First-principles data

[DFT-r2SCAN] ordered NaIn0.5Ga0.5S2 (I-42m): volume = 24.8 Å³/atom
[HSE06+D3] CO2 (Pnma), at p = 2 GPa: volume = 12.9 Å³/atom; vs measured: CO2 (Pa-3) at ambient pressure: volume = 14.82 Å³/atom (150 K, diffraction)
[PET-OMat-S (machine-learned potential)] Ca3S2Te (P-3m1): volume = 26.2 Å³/atom
[HSE06+D3] ScBr2Cl (C2/m): volume = 30.7 Å³/atom
[DFT-PBEsol] hexagonal InN, uniaxial strain ∥ [1-100]: +3%: volume = 15.6 Å³/atom; vs measured: unstrained InN (P63mc): volume = 15.39 Å³/atom (diffraction)
[DFT-r2SCAN] Ag2Zn5Al (I4/mmm): volume = 15.1 Å³/atom
[optPBE-vdW] YPdHgGe2 (F222): volume = 20.5 Å³/atom
[DFT-HSE06] Ta6C5 (C2/m), -1% biaxial strain in the (001) plane: volume = 11.7 Å³/atom
[DFT-PBEsol] SrLaNS (R3m): volume = 21.8 Å³/atom
[DFT-HSE06] ordered CdSe0.25Te0.75 (Cmmm): volume = 26.8 Å³/atom
[SCAN+rVV10] Ga4GeO4 (I-4): volume = 15.5 Å³/atom
[PET-OMat-S (machine-learned potential)] WMoTiC3 (P-6): volume = 10.5 Å³/atom
[PET-OMAD-S (machine-learned potential)] BaCa4Cd (P4/mmm): volume = 38.4 Å³/atom
[DFT-HSE06] Y3Al2InN6 (C2/m): volume = 12.4 Å³/atom
[AM05+U] Cu2Ga2Se3S (C2), at 4 GPa: volume = 19.7 Å³/atom
[DFT-PBEsol] Ti2AlN (R-3m): volume = 13.0 Å³/atom